Computed values

fluorite-type nickel disilicide, +2.4% uniaxial strain along [001]; PBEsol (remark: without LO-TO splitting); highest zone-center phonon 339 cm-1
NbSi3C2Ge2 (Amm2); PET-OMat-S (machine-learned potential) (remark: doubtful: it relaxed to a cell whose proportions differ from the given one's by over 8%; without LO-TO splitting); highest zone-center phonon 793 cm-1
wurtzite GaN (P63mc); GFN1-xTB (tight binding) (remark: without LO-TO splitting); highest zone-center phonon 461 cm-1 [measured: highest zone-centre phonon = 692 cm⁻¹ (300 K, inelastic x-ray scattering)]
rock-salt yttrium monoantimonide (Fm-3m); r²SCAN (remark: without LO-TO splitting); highest zone-center phonon 159 cm-1
CuIr (P-6m2); PBE (remark: without LO-TO splitting); highest zone-center phonon 251 cm-1
MnPb3Se2Te2 (Pm); SevenNet-0 (machine-learned potential) (remark: not the ground state; without LO-TO splitting); highest zone-center phonon 178 cm-1
cadmium manganite (Fddd); MACE-MPA-0 (machine-learned potential) (remark: doubtful; without LO-TO splitting); highest zone-center phonon 605 cm-1
Ag2CdSn (P3m1); MACE-MPA-0 (machine-learned potential) (remark: without LO-TO splitting); highest zone-center phonon 133 cm-1